First-principles data

At the DFT-PBEsol level, the (100) surface of CdHfAs2O8 [I-4m2] (6.9 Å film) shows an electron affinity of 4.88 eV.

At the DFT-PBEsol level, a (110)-oriented surface of antifluorite K₂O [Fm3̄m] (thickness t = 9.0 Å) shows an electron affinity of 1.31 eV.

According to HSE06+D3(BJ), a (0001)-oriented surface of hexagonal Gd₂O₃ [P3̄m1] (thickness t = 17.5 Å) has an electron affinity of 1.65 eV. Measurements on Gd2O3 (Ia-3) find an electron affinity of 2.5 eV.

According to DFT-r2SCAN, a (100)-oriented surface of PbSbS₂Br [C2/m] (thickness t = 13.7 Å) has an electron affinity of 4.33 eV.

According to HSE06@PBE, a (112̄0)-oriented surface of Rb₂PtC₂ [P3̄m1] (thickness t = 5.5 Å) has an electron affinity of 0.62 eV.

According to HSE06@PBE, a (010)-oriented surface of ordered Cs₀.₈Rb₀.₂F [C2/m] (thickness t = 4.3 Å) has an electron affinity of 0.77 eV.

According to HSE03, a (100)-oriented surface of Hg₂MgS₂Se [I4̄m2] (thickness t = 8.4 Å) has an electron affinity of 4.35 eV.

At the HSE06+D3(BJ)-ATM level, a (100)-oriented surface of LaAgOS [P4/nmm] (thickness t = 16.4 Å) shows an electron affinity of 2.47 eV.

At the DFT (LDA) level, the (10-10) surface of 4H-Ge [P63/mmc] (13.9 Å film, hydrogen-capped) shows an electron affinity of 3.69 eV.

According to DFT-PBE, the (10-10) surface of wurtzite GaN [P63mc] (11.0 Å film) has an electron affinity of 3.98 eV. As measured, it has an electron affinity of 4.06 eV ((10-10) face, scanning tunnelling spectroscopy in vacuum).

At the DFT-PBEsol level, a (100)-oriented surface of KLaC₂O₆ [Pmn2₁] (thickness t = 10.2 Å) shows an electron affinity of 2.26 eV.

At the PBE+D3(BJ) level, an atomically thin sheet of BiSb₃S₃Te₃ [Cm] (1 ML) (remark: doubtful) shows an electron affinity of 4.95 eV.

At the DFT (LDA) level, the (101) surface of β-Cu2HgI4 [I-42m] (11.1 Å film) shows an electron affinity of 4.50 eV.

According to DFT-PBE, a (112̄0)-oriented surface of CaInAlO₄ [R3m] (thickness t = 6.8 Å) has an electron affinity of 3.00 eV.

At the DFT-r2SCAN level, a sheet of Bi5SbTe9 shows an electron affinity of 4.36 eV.

According to HSE06@PBE, a (112̄0)-oriented surface of SnGe₂SeTe₂ [P3m1] (thickness t = 8.4 Å) has an electron affinity of 3.88 eV.

According to DFT-HSE06, a (101̄1)-oriented surface of Mg₃P₂ [P3̄m1] (thickness t = 12.5 Å) has an electron affinity of 3.89 eV.

At the DFT-PBEsol level, a sheet of Mn2AsPS6 (remark: doubtful) shows an electron affinity of 4.66 eV.

According to BLYP+D3, a sheet of BiSbSeTe2 has an electron affinity of 3.98 eV.

At the DFT-PBEsol level, an atomically thin sheet of ordered W₀.₅Mo₀.₅Te₂ shows an electron affinity of 3.75 eV.

At the PBE+D3 level, an atomically thin sheet of β-PbO (thickness of 2 layers) shows an electron affinity of 2.36 eV.

At the DFT-PBE level, a (112̄0)-oriented surface of KNO₃ [R3m] (thickness t = 5.5 Å) shows an electron affinity of 2.71 eV.

According to r2SCAN+rVV10, an atomically thin sheet of Sb₃In₂GaSe₆Te₃ (remark: doubtful) has an electron affinity of 4.10 eV.

According to DFT (LDA), a (112̄0)-oriented surface of ordered Ga₀.₄Al₀.₆As [R3m] (thickness t = 6.1 Å) has an electron affinity of 4.98 eV.